Compound  Space group  Case  Method  Result  experimental value
MgRhSi  #62  -  r2SCAN  rigidity modulus 58 GPa; Young's modulus 153 GPa  -
Au2O10Se3  #36  carbon-for-oxygen substitution (C_O)  the study of a defect (r2SCAN+rVV10, against HSE06's band edges)  defect formation energy at mid-gap under the most favorable growth conditions 4.87 eV  -
MoS2  #194  iron-for-molybdenum substitution (Fe_Mo)  the study of a defect in HSE06 (with r2SCAN+rVV10's lattice and size correction)  defect acceptor ionization energy E_A − E_V calculated with HSE06 0.64 eV; deepest defect energy level above the VBM or below the CBM, whichever is closer (DFT-HSE06) 0.64 eV  -
B2 HfRu  -  -  r2SCAN+rVV10  E_f -0.9 eV/atom  formation enthalpy = -184 kJ/mol, or -0.951 eV per atom (by calorimetry)
BaMgO2  #152  -  HSE06  E_f -2.6 eV/atom  -
AuNb6Re  #200  (3 1 2) surface  r2SCAN  work function φ 3.9 eV  -
O4SnZr  #65  -  HSE06  calculated VBM–CBM gap 3.9 eV  -
FeGa5U  #123  (1 1 1) surface  r2SCAN  surface formation energy 1.6 J/m^2  -
Cd2O4Ti  #227  -  r2SCAN  volumetric mass density 6.15 g/cm^3; formation energy ΔE_cp relative to the most competing phases 50 meV per atom; cohesive energy E_c 4.71 eV/atom  -
HI2Sc  #194  -  HSE06  calculated smallest direct band-gap energy E_g,dir 3.12 eV; calculated energy gap including spin-orbit interaction 2.63 eV  -
Hf4N6Y  #12  -  r2SCAN  E_f -1.9 eV/atom  -
Hf3SiN2  P63/mmc  (10-10) surface  r2SCAN  work function φ 3.0 eV  -